Computed values

Calculations on MgLiCuZn (F-43m) with GGA-PBEsol yield a N(E) within ~0.2 eV of EF of 0.307 states/eV per atom, an average Fermi velocity of 10.83 10⁵ m/s, a shear modulus (VRH average) of 17.48 GPa, a Hill-averaged Young's modulus of 47.46 GPa, an elastic stiffness c11 of 58.95 GPa and an elastic stiffness c12 of 54.07 GPa.

Calculations on SrAgGe3 (I4mm) with r2SCAN meta-GGA yield a volume of 22.0 A^3/atom.

With HSE06 hybrid DFT, we obtain for Ca2C3 (Pnnm) a theoretical electronic band gap of 2.28 eV.

With r2SCAN meta-GGA, we obtain for beta-Nb2N a formation enthalpy of -1.06 eV/atom. Experimentally, it has a formation enthalpy of -255.6 kJ/mol, or -0.8832 eV/atom (298.15 K, combustion bomb calorimetry).

Calculations on NbPdCu4 (F-43m) with HSE06 hybrid DFT yield a softest optical mode frequency at q = 0 (negative if unstable) of 92.03 cm⁻¹.

Calculations on ordered Ba2Sn0.5Si0.5S4 (Pm) with MACE-MPA-0 (machine-learned potential) yield a volume of 29.5 A^3/atom.

Calculations on Pb2CdSnTe4 (P4mm) with r2SCAN meta-GGA yield a volume of 32.6 A^3/atom.

With GGA-PBEsol, we obtain for LaCuAl2Ga (I4mm) ((001) plane strained biaxially by -1.5%) a softest optical mode frequency at q = 0 (negative if unstable) of 112.2 cm⁻¹.

With GGA-PBEsol, we obtain for Mg2AlBiO6 (R3) a static k value of 11.6.

Calculations on CdMgPt2Al (I-4m2) with GGA-PBEsol yield a formation enthalpy of -0.52 eV/atom.

Calculations on Sc2Se2Te (Immm) with GGA-PBEsol yield a formation enthalpy of -1.53 eV/atom.

With PET-OMAD-S (machine-learned potential), we obtain for RhAs2 (P21/c) a volume of 17.2 A^3/atom.

Calculations on TiPdAu2 (Pmmn) with EAM (force field) yield a shear modulus (VRH average) of 31.50 GPa, a Hill-averaged Young's modulus of 88.25 GPa, a Poisson's ratio (Hill) of 0.401, a polycrystalline longitudinal elastic wave velocity vl of 3.761 km/s, an aggregate shear-wave velocity VS of 1.530 km/s and a Debye temperature (elastic) of 200.9 K.

With PET-MAD-S 1.6 (machine-learned potential), we obtain for SrLa2S2F4 (I4/mmm) ((001) plane strained biaxially by +1%, remaining dimensions unchanged) an energy difference ΔE with respect to the unstrained lattice of 2.274 meV per atom and an average in-plane stress (tensile positive) of 1.964 GPa.

With MACE-MPA-0 (machine-learned potential), we obtain for TaRhNi2 (I-4m2) (remark: without LO-TO splitting) an ω_max(Γ) of 209 cm⁻¹.

With r2SCAN+rVV10, we obtain for MgRuGa (Pmmm) a volume of 17.9 A^3/atom.

With r2SCAN+D3(BJ)-ATM, we obtain for Al2Si2O7 (C2/m) a formation enthalpy of -3.10 eV/atom. In the lab, Al2Si2O7 (phase not stated) shows a formation enthalpy of -767.5 kcal/mol (298 K).

Calculations on Cd3HgZn2Se6 (Cm) with GGA-PBEsol yield a theoretical electronic band gap of 0.22 eV.

Calculations on Zn2MoO5 (C2) (under 6 GPa) with GGA-PBEsol yield a softest optical mode frequency at q = 0 (negative if unstable) of 111.1 cm⁻¹.

Calculations on Li2ZrI6 (R-3) with DFT-LDA yield a hole effective mass (harmonic mean over directions) of 0.479 m_0, a shear modulus (VRH average) of 12.65 GPa, a Hill-averaged Young's modulus of 31.48 GPa, an elastic stiffness c11 of 44.15 GPa and an elastic stiffness c12 of 12.49 GPa.

With HISS, we obtain for ZrTiSi2 (Amm2) (remark: doubtful: it includes the strain energy of another functional's geometry) a total energy with respect to the Pmn21 structure of 36.04 meV per atom.

With r2SCAN+D3(BJ), we obtain for tetradymite-type Sb2SeTe2 a volume of 30.9 A^3/atom. As measured, Sb2SeTe2 (R-3m) has a volume of 30.32 Å³/atom (302 K, diffraction).

With SCAN, we obtain for CoIr7 (Fm-3m) (remark: doubtful: it includes the strain energy of another functional's geometry) a formation enthalpy of 0.01 eV/atom.

With PBEsol+DMFT, we obtain for RbPdO6Br (P312) (on the lattice of CsPdO6Br) a largest persistent d-electron local moment in the paramagnet of 0.007 μ_B and a max. d-shell μ_inst of 1.123 μ_B.

With GGA-PBEsol, we obtain for Y2CoGe3 (Cm) (remark: without LO-TO splitting) an ω_max(Γ) of 301 cm⁻¹.

With HISS, we obtain for Mg2YCo2 (I4/mmm) (remark: doubtful: it relaxed to a cell whose proportions differ from the given one's by over 8%; without LO-TO splitting) an ω_max(Γ) of 319 cm⁻¹.

With MACE-MPA-0 (machine-learned potential), we obtain for Mn2FeZn (P4/mmm) a formation enthalpy of 0.10 eV/atom.

Calculations on AlB4N5 (R3m) ((0001) plane strained biaxially by +1%) with GGA-PBEsol yield an energy difference ΔE with respect to the unstrained lattice of 3.167 meV per atom and an average in-plane stress (tensile positive) of 7.776 GPa.

Calculations on La2PdGa (Amm2) with HSE06 hybrid DFT yield a theoretical electronic band gap of 0.00 eV.

Calculations on Zr3In2Al (P4/mmm) with DFT-LDA yield a formation enthalpy of -0.45 eV/atom.

With SevenNet-l3i5 (machine-learned potential), we obtain for ordered Fe2Sb0.25As0.75 (I4mm) (remark: doubtful: it relaxed to a cell whose proportions differ from the given one's by over 8%) a volume of 13.3 A^3/atom.

Calculations on MgZnGe2As4 (I-4) with GGA-PBEsol yield a hole effective mass (harmonic mean over directions) of 0.070 m_0, a shear modulus (VRH average) of 30.74 GPa, a Hill-averaged Young's modulus of 79.17 GPa, a largest normal-mode wavenumber at the simulation cell's Brillouin-zone center of 304.9 cm⁻¹, a ΔH_mix relative to MgGeAs2 (I-42d) and ZnGeAs2 (I-42d) of 12.37 meV per atom and a Poisson's ratio (Hill) of 0.287.